DFT results

At the r²SCAN+SOC level, Pd₂HgCu₃ (P4/mmm, no. 123) shows an average volume per atom of 14 Å³ per atom.
At the r²SCAN level, Ga₃Al₂PAs₄ (R3m, no. 160) (-2.4% strain applied along the [112̄0] axis) shows an average volume per atom of 22 Å³ per atom.
According to HSE12s, Al₄Se₃S₂ (C2/m, no. 12) has an average volume per atom of 19 Å³ per atom.
According to r²SCAN+SOC, BaCd2Pb3S6 (C2/m) has an average volume per atom of 26 Å³ per atom.
According to PET-OMAD-S (machine-learned potential), SrPtAl (P6̄2m, no. 189) has an average volume per atom of 21 Å³ per atom.
According to r²SCAN+D3(BJ), AlPSSe₃ (P1, no. 1) has an average volume per atom of 25 Å³ per atom.
At the PET-MAD-S 1.6 (machine-learned potential) level, Ti₃ZnC₂ MAX phase shows an average volume per atom of 12 Å³ per atom.
According to AM05, Cd₄SbAsI₂ (I4̄, no. 82) has an average volume per atom of 36 Å³ per atom.
At the MACE-MPA-0 (machine-learned potential) level, BaMg₂P₂ (I4/mmm, no. 139) shows an average volume per atom of 24 Å³ per atom.
At the PET-OMat-S (machine-learned potential) level, Rh₅Co (P4/mmm, no. 123) (pressure: 3 GPa) shows an average volume per atom of 13 Å³ per atom.
At the vdW-DF-C09 level, Ta9Sn2Pb (C2/m) shows an average volume per atom of 19 Å³ per atom.
At the r²SCAN+SOC level, MgSn₄Se₅ (R3̄m, no. 166) shows an average volume per atom of 26 Å³ per atom.
According to TM, GeSi₅C₅Sn (P3m1, no. 156) ((0001) biaxial strain, ε = -0.8%) (remark: doubtful: the cell may not be fully relaxed) has an average volume per atom of 12 Å³ per atom.
At the PET-MAD-S 1.6+D3(BJ) (machine-learned potential) level, Au₂BrI (P4̄2₁m, no. 113) (-1% strain applied along the [110] axis) shows an average volume per atom of 29 Å³ per atom.
According to SG4, NbRh₂ (Fd3̄m, no. 227) has an average volume per atom of 15 Å³ per atom.
At the GGA-PBEsol level, LiHSe (Cc, no. 9) (-0.8% strain applied along the [001] axis) shows an average volume per atom of 17 Å³ per atom.
According to GGA-PBEsol, CdBe₂S₂Se (Imm2, no. 44) has an average volume per atom of 18 Å³ per atom.
At the HSE12s level, Na₂AuCoO₄ (Cm, no. 8) shows an average volume per atom of 14 Å³ per atom.
At the PBEsol+D3(BJ) level, Ga₂CS (I4̄2d, no. 122) ((100) biaxial strain, ε = -1.2%) shows an average volume per atom of 15 Å³ per atom.
According to LDA, SrCaO₄ (C2, no. 5) ((001) biaxial strain, ε = -1.5%) has an average volume per atom of 13 Å³ per atom.
At the r²SCAN level, Ca3Zn3S5Se (P3m1) shows an average volume per atom of 25 Å³ per atom.
At the r²SCAN level, SnGe (P-6m2) shows an average volume per atom of 29 Å³ per atom.
At the LDA level, Mg₃Ta₂NbPt₆ (Cmmm, no. 65) shows an average volume per atom of 15 Å³ per atom.
According to r²SCAN+rVV10, Ga₇P₂As₄Sb (R3m, no. 160) has an average volume per atom of 23 Å³ per atom.
According to PET-OMat-S+D3(BJ) (machine-learned potential), Ge₂Sn₃S₄Se₆ (P3m1, no. 156) has an average volume per atom of 23 Å³ per atom.
At the LDA level, Mg2PSb3 (Cmc21) shows an average volume per atom of 30 Å³ per atom.
At the GGA-PBEsol level, LiAgAl2Te2Se2 (C2) shows an average volume per atom of 26 Å³ per atom.
According to GGA-PBEsol, chalcopyrite AgGaS₂ (I4̄2d, no. 122) (+0.75% strain applied along the [001] axis) has an average volume per atom of 21 Å³ per atom. Experimentally, unstrained AgGaS2 (I-42d) has a volume of 21.30 Å³/atom (diffraction).
According to r²SCAN, HgCdTe2 (Pmc21) has an average volume per atom of 35 Å³ per atom.
At the MACE-MPA-0 (machine-learned potential) level, Mg₂SiO₄ (Imma, no. 74) shows an average volume per atom of 10 Å³ per atom. When Mg2SiO4 (Pnma) is measured, the volume is 10.36 Å³/atom (295 K, diffraction).
According to HSE, LuBi₂O₄Cl (P4/mmm, no. 123) has an average volume per atom of 16 Å³ per atom. Experimentally, LuBi2O4Cl (P4/mmm) has a volume of 16.18 Å³/atom (diffraction).
According to r²SCAN, HfZrV₁₀ (C2/m, no. 12) ((001) biaxial strain, ε = +0.8%) has an average volume per atom of 15 Å³ per atom.